Simulation summary

TiMoN2 (P-6m2), (11-20) surface, 5.7 Å film; r2SCAN+rVV10 (remark: doubtful: it includes the strain energy of another functional's geometry); surface energy per unit area: 3.2 J/m²
InGaAlAs3 (P1), neutral Al-on-Ga antisite (site 2 of 2), 24-atom cell; DFT-PBEsol; mean outward displacement of first-shell atoms from the defect site: -0.001 Å; greatest distance moved by any host atom: 0.006 Å
Ga$_5$AlN$_3$P$_3$ (#156), neutral Ga vacancy (site 3 of 5), 48-atom cell, from the pure elements; MACE-MPA-0+D3(BJ) (machine-learned potential); ΔE$_f$: 3.0 eV
Sr$_2$TiMnO$_6$ (#225), F at the O position, 1 in 24; DFT (LDA) (remark: not the ground state); unit cell dimension a: 7.601 Å; average distance from the dopant site to its 2 nearest neighbors: 2.004 Å; ΔV/V (per-atom volumes): 0.368 %
SnSiC2 (R3m), (11-20) surface, 5.0 Å film; DFT-PBE; ionisation energy: 4.8 eV
GeSi7 (R3m), neutral Si vacancy (site 4 of 7), 32-atom cell, Ge-rich; MACE-MPA-0 (machine-learned potential); ΔE$_f$: 2.6 eV
TaSiC$_2$(10-10) surface (#186), 11.1 Å film; DFT-PBEsol; N(E) within ~0.2 eV of E$_F$: 0.223 states/eV per atom
M'-YTaO$_4$, La at the Y position, 1 in 4; DFT-PBEsol; unit cell dimension a: 5.148 Å; lattice constant b: 5.493 Å; cell parameter along the c axis: 5.334 Å; average distance from the dopant site to its 8 nearest neighbors: 2.449 Å; ΔV/V (per-atom volumes): 3.094 %
WGeSi(110) surface (#107), 4.6 Å film; DFT-PBEsol; surface energy per unit area: 2.2 J/m²
tetragonal perovskite BaTiO$_3$, neutral O vacancy (next to 1 Ti), 30-atom cell, from the pure elements; MACE-MPA-0 (machine-learned potential); ΔE$_f$: 4.8 eV
2H-AgAlO$_2$, under +1% of biaxial strain in the (0001) plane; DFT-PBEsol; unit cell dimension a: 2.911 Å; cell parameter along the c axis: 12.14 Å; vs measured: unstrained AgAlO2 (P63/mmc): a = 2.896, c = 12.219 Å (diffraction)
stishovite (SiO$_2$) (#136), (100)-oriented surface, 10.6 Å film; DFT-PBEsol; electron affinity χ: 4.0 eV; vs measured: SiO2 (amorphous): electron affinity 0.9 eV (298 K)
In$_4$Ga$_3$P$_6$As (#8), Se at the P position (site 5 of 6), 1 in 12; DFT (r2SCAN) (remark: doubtful); substitutional energy: 0.5 eV
monoclinic Ge₃SSeTe (#8), Bi at the Ge position (BiGe) (next to 3 Se and 3 Te), under -1.5% of biaxial strain in the (11-20) plane, 1 in 12; DFT-PBE; unit cell dimension a: 6.841 Å; lattice constant b: 4.100 Å; cell parameter along the c axis: 10.26 Å; average distance from the dopant site to its 6 nearest neighbors: 3.056 Å; ΔV/V (per-atom volumes): 1.697 %
ordered Cd$_{0.5}$Hg$_{0.5}$S(11-20) surface (#156), 4.1 Å film; DFT-PBEsol; electron affinity χ: 4.0 eV
In$_2$GaBAl$_4$N$_8$ (#8); DFT-PBEsol; volume per atom: 11 Å3/atom